{"compound": "wurtzite boron phosphide", "system": "+1% biaxial strain in the (0001) plane", "experiment": "BP (F-43m): smallest direct gap = 4.25 eV (film, photo- and electroreflectance)", "method": "GW (G0W0 from PBE)", "calculated lowest direct band-gap energy E_dir [eV]": 3.545}
{"compound": "cubic NaO₃Cl", "experiment": "formation enthalpy = -365.8 kJ/mol (cubic)", "method": "SevenNet-l3i5 (machine-learned potential)", "enthalpy of formation [eV/atom]": -0.68}
{"compound": "MnPdOSe", "space_group": "Cm", "method": "DFT (r2SCAN)", "DOS near EF (about ±0.4 eV) [states/eV per atom]": 0.457, "maximum site-projected spin moment [μ_B]": 3.502}
{"compound": "sodalite-type magnesium oxide", "experiment": "MgO (Fm-3m): band gap = 7.7 eV (approximate)", "method": "DFT (PBEsol)", "calculated lowest direct band-gap energy E_dir [eV]": 2.838}
{"compound": "MgTi₄O₈", "space_group": "R3̄m", "system": "+1.5% biaxial strain in the (0001) plane, other dimensions held", "method": "MACE-MPA-0 (machine-learned potential)", "energy difference ΔE with respect to the unstrained lattice [meV atom⁻¹]": 5.391, "average in-plane stress (tensile positive) [GPa]": 4.829}
{"compound": "WRe3S4Te4", "space_group": "R3m", "method": "r2SCAN+SOC", "remark": "doubtful: it includes the strain energy of another functional's geometry", "enthalpy of formation [eV/atom]": -0.45}
{"compound": "Ge3Sn", "space_group": "C2/m", "method": "DFT (PBE)", "DOS near EF (about ±0.2 eV) [states/eV per atom]": 0.078}
{"compound": "YGa2AlN4", "space_group": "Pm", "system": "-0.8% biaxial strain in the (001) plane", "method": "DFT-LDA", "calculated band gap [eV]": 1.74}